orthorhombic Ba2PbF6 [Immm], -0.8% (010) biaxial strain by DFT-HSE06 → computed band gap 6.4 eV
rhombohedral Ag3AuSe2 [R32] by DFT-HSE06 → computed band gap 0.6 eV [observed: Ag3AuSe2 (I4132): band gap 0.9 eV (powder, diffuse reflectance)]
triclinic In2Ga4NP4As [P1], +1% (100) biaxial strain by DD-RSH-CAM → computed band gap 0.9 eV
tetragonal SrNi2Si2 [I4/mmm], -1.2% (001) biaxial strain by DFT-HSE06 → computed band gap 0.0 eV
LaPd2Sn2 [C2/m] by DFT-HSE06 → computed band gap 0.0 eV
monoclinic CsScSe2 [C2/c] by GW (G0W0 from HSE06) → computed band gap 4.2 eV
rhombohedral BSe [R-3m], P = 1.5 GPa by DD-RSH-CAM → computed band gap 2.6 eV
hexagonal Ti3CuN [P6_3/mmc] by DFT-HSE06 → computed band gap 0.0 eV